Q: What does r2SCAN+D3(BJ)-ATM give for Rb₃TaTe₂Po₂ (Fmm2, #42)?
A: The relative permittivity εr (electronic contribution, averaged over directions) is 4.896 and the directionally averaged long-wavelength refractive index is 2.213.

Q: What does DFT (PBEsol) give for Ca₃SbBr₂Cl (P4/mmm, #123)?
A: The relative permittivity εr (electronic contribution, averaged over directions) is 5.136, the directionally averaged long-wavelength refractive index is 2.266 and the ne − no is 0.056.

Q: What does AK13 give for NaAlPH (P6₃mc, #186)?
A: The relative permittivity εr (electronic contribution, averaged over directions) is 4.299, the directionally averaged long-wavelength refractive index is 2.073 and the ne − no is -0.427.

Q: What does r2SCAN meta-GGA give for PbCd4Te4Se (Imm2)?
A: The relative permittivity εr (electronic contribution, averaged over directions) is 7.399 and the directionally averaged long-wavelength refractive index is 2.720.

Q: What does DFT (PBEsol) give for La₂HfZrN₂O₄ (C2, #5)?
A: The relative permittivity εr (electronic contribution, averaged over directions) is 6.552 and the directionally averaged long-wavelength refractive index is 2.560.

Q: What does r2SCAN meta-GGA give for Ag₃CuS₂ (R3̄m, #166)?
A: The relative permittivity εr (electronic contribution, averaged over directions) is 5.799 and the directionally averaged long-wavelength refractive index is 2.408.

Q: What does DFT (PBEsol) give for In₂AlGaP₃As (Cm, #8) (+0.5% biaxial strain in the (010) plane) (remark: doubtful)?
A: The relative permittivity εr (electronic contribution, averaged over directions) is 11.00 and the directionally averaged long-wavelength refractive index is 3.317.

Task: estimate the DFT (PBEsol) result for Ga2S3 (I41md).
Answer: relative permittivity εr (electronic contribution, averaged over directions) 5.117, directionally averaged long-wavelength refractive index 2.262 and ne − no -0.054
Experimentally, Ga2S3 (β, monoclinic, Cc) has a size of the birefringence of 0.0239 (single crystal). Experimentally, Ga2S3 (γ, F-43m) has an electronic permittivity of 5.8 (298 K, infrared reflectivity).

Task: estimate the DFT-LDA result for Li₂BaCaAs₂ (P3̄m1, #164) (remark: doubtful).
Answer: relative permittivity εr (electronic contribution, averaged over directions) 10.07 and directionally averaged long-wavelength refractive index 3.174

Task: estimate the AK13 result for Na₂Li₂SSe (P4mm, #99).
Answer: relative permittivity εr (electronic contribution, averaged over directions) 3.179, directionally averaged long-wavelength refractive index 1.783 and ne − no -0.038

Q: What does r2SCAN meta-GGA give for CsRb₂BiF₆ (R3, #146)?
A: The relative permittivity εr (electronic contribution, averaged over directions) is 2.201, the directionally averaged long-wavelength refractive index is 1.484 and the ne − no is -0.014.

Task: estimate the r2SCAN meta-GGA result for Sc₂Se₂S (Immm, #71).
Answer: relative permittivity εr (electronic contribution, averaged over directions) 8.364 and directionally averaged long-wavelength refractive index 2.892

Task: estimate the DFT (PBEsol) result for RbCdYCl₆ (P312, #149).
Answer: relative permittivity εr (electronic contribution, averaged over directions) 2.753, directionally averaged long-wavelength refractive index 1.659 and ne − no -0.110

Q: What does DFT (PBEsol) give for Cs₂AgCl₇ (I4/mmm, #139) (+2.4% uniaxial strain along [001]) (remark: doubtful)?
A: The relative permittivity εr (electronic contribution, averaged over directions) is 5.497 and the directionally averaged long-wavelength refractive index is 2.345.

Task: estimate the r2SCAN meta-GGA result for Ag₂SbAlTe₄ (I4̄, #82) (remark: doubtful).
Answer: relative permittivity εr (electronic contribution, averaged over directions) 10.74 and directionally averaged long-wavelength refractive index 3.277

Q: What does DFT (PBEsol) give for InAlP₂ (P4̄m2, #115) (-3% biaxial strain in the (100) plane) (remark: doubtful)?
A: The relative permittivity εr (electronic contribution, averaged over directions) is 9.496 and the directionally averaged long-wavelength refractive index is 3.082.
When InAlP2 (alloy, F-43m) is measured, the refractive index is 2.9251 (film, at 1735.21 nm, spectroscopic ellipsometry at 1.735 µm).

Task: estimate the GAM result for SnGeO4 (I41md).
Answer: relative permittivity εr (electronic contribution, averaged over directions) 4.276 and directionally averaged long-wavelength refractive index 2.068

Q: What does DFT (PBEsol) give for KAuS (Pnma, #62)?
A: The relative permittivity εr (electronic contribution, averaged over directions) is 4.453 and the directionally averaged long-wavelength refractive index is 2.110.

Task: estimate the DFT (PBEsol) result for NaKAuAs (Ama2, #40) (remark: doubtful).
Answer: relative permittivity εr (electronic contribution, averaged over directions) 9.812 and directionally averaged long-wavelength refractive index 3.132

Task: estimate the DFT (PBEsol) result for CaMg₅N₄ (C2, #5) (remark: doubtful).
Answer: relative permittivity εr (electronic contribution, averaged over directions) 6.566 and directionally averaged long-wavelength refractive index 2.562

Q: What does r2SCAN+D3(BJ)-ATM give for Ba3SiSe3SO (Cm)?
A: The relative permittivity εr (electronic contribution, averaged over directions) is 4.637 and the directionally averaged long-wavelength refractive index is 2.153.

Task: estimate the DFT (PBEsol) result for Hg₃Te₂Cl₂ (I2₁3, #199).
Answer: relative permittivity εr (electronic contribution, averaged over directions) 7.509, directionally averaged long-wavelength refractive index 2.740 and ne − no 0.000
As measured, it has a refractive index of 2.68 (at 700 nm, measured dispersion).

Task: estimate the DFT (PBEsol) result for Cd4ZnSe5 (I-4m2) (remark: doubtful).
Answer: relative permittivity εr (electronic contribution, averaged over directions) 8.069 and directionally averaged long-wavelength refractive index 2.841

Q: What does r2SCAN meta-GGA give for K₂SnSeTe (P2₁/m, #11)?
A: The relative permittivity εr (electronic contribution, averaged over directions) is 5.927 and the directionally averaged long-wavelength refractive index is 2.435.

Q: What does r2SCAN meta-GGA give for Sr2LaNbO6 (C2/m)?
A: The relative permittivity εr (electronic contribution, averaged over directions) is 4.292 and the directionally averaged long-wavelength refractive index is 2.072.

Q: What does AK13 give for Na₂TlPSe₄ (I4̄2m, #121)?
A: The relative permittivity εr (electronic contribution, averaged over directions) is 4.247, the directionally averaged long-wavelength refractive index is 2.061 and the ne − no is 0.115.

Task: estimate the DFT (PBEsol) result for Au5BiF8 (C2/m) (remark: doubtful).
Answer: relative permittivity εr (electronic contribution, averaged over directions) 8.610 and directionally averaged long-wavelength refractive index 2.934

Q: What does r2SCAN+D4 give for BaSr3SbBr5 (Imm2) (-2.4% biaxial strain in the (010) plane)?
A: The relative permittivity εr (electronic contribution, averaged over directions) is 3.946 and the directionally averaged long-wavelength refractive index is 1.986.

Q: What does r2SCAN meta-GGA give for SrAl2Te4 (I422)?
A: The relative permittivity εr (electronic contribution, averaged over directions) is 6.414 and the directionally averaged long-wavelength refractive index is 2.533.

Task: estimate the DFT (PBEsol) result for AgMg₂GaS₄ (I4̄2m, #121).
Answer: relative permittivity εr (electronic contribution, averaged over directions) 5.448, directionally averaged long-wavelength refractive index 2.334 and ne − no -0.078

Task: estimate the DFT (PBEsol) result for InVO₄ (indium orthovanadate) (I4₁/a, #88).
Answer: relative permittivity εr (electronic contribution, averaged over directions) 5.977, directionally averaged long-wavelength refractive index 2.445 and ne − no -0.152

Task: estimate the AK13 result for Ba₃MoO₆ (C2/m, #12) (+0.75% biaxial strain in the (001) plane).
Answer: relative permittivity εr (electronic contribution, averaged over directions) 4.255 and directionally averaged long-wavelength refractive index 2.063